Q: What does DFT-r2SCAN give for CuAgF₃ (I4/mcm, no. 140)?
A: The formation energy is -1.5 eV/atom.

Task: estimate the the free ion's multiplets result for OsMg₃Sm₂ (P4/mmm, no. 123).
Answer: free-ion μ_eff of the f ion at 300 K 1.6 Bohr magnetons

Task: estimate the DFT-r2SCAN result for Zn2Si2As3P (C2).
Answer: net spin moment 0.0 μ_B/atom

Q: What does DFT-r2SCAN give for BiPdRb₂As (Ama2, no. 40)?
A: The theoretical density is 5.39 g/cm^3, the decomposition energy ΔE_d (compound minus competing phases) is 12 meV atom⁻¹ and the atomization energy per atom is 2.69 eV/atom.

Q: What does DFT-r2SCAN give for Sc₃SiC₄ (Immm, no. 71)?
A: The computed energy band gap is 0.0 eV.

Measurements on CrLaO3 (Pnma) find a formation enthalpy of -1536 kJ/mol (298.15 K, from solid-state cell emf measured at 875-1175 K).
Q: What does r2SCAN+U give for CrLaO₃ (Im3̄, no. 204)?
A: The formation energy is -3.2 eV/atom.

Task: estimate the HSE06+D3 result for BaPbI2F2 (P4/nmm).
Answer: computed smallest direct band-gap energy E_g,dir 3.01 eV, theoretical density 6.76 g/cm^3 and decomposition energy ΔE_d (compound minus competing phases) 50 meV atom⁻¹

Task: estimate the r2SCAN+rVV10 result for In₄BaTe₃ (I4/mcm, no. 140).
Answer: net spin moment 0.0 μ_B/atom

Task: estimate the r2SCANh result for Bi₃AgO₄Br₂ (Amm2, no. 38).
Answer: formation energy -1.1 eV/atom

Q: What does DFT-r2SCAN give for U3Bi2N2 (I4/mmm)?
A: The theoretical density is 12.26 g/cm^3, the decomposition energy ΔE_d (compound minus competing phases) is 50 meV atom⁻¹, the atomization energy per atom is 5.44 eV/atom and the density of states at the Fermi level is 0.89 per eV per atom.

Q: What does DFT-r2SCAN give for GdCoGe3 (I4mm)?
A: The computed energy band gap is 0.0 eV.

Task: estimate the r2SCAN+U result for NiCuCs₂O₄ (P4₂/m, no. 84).
Answer: net spin moment 0.4 μ_B/atom

Q: What does DFT-r2SCAN give for BiBF₆ (P4̄2m, no. 111)?
A: The V/N is 16 Å3/atom.

Q: What does DFT-r2SCAN give for NaSi₂BO₆ (C2, no. 5)?
A: The decomposition energy ΔE_d (compound minus competing phases) is 33 meV atom⁻¹.

Q: What does r2SCAN+D3 give for CuNCl (P3̄m1, no. 164)?
A: The E_exf per unit area is 14.8 meV/Å².

Q: What does DFT-PBE give for Mn2ZnGa (P4/mmm)?
A: The V/N is 13 Å3/atom.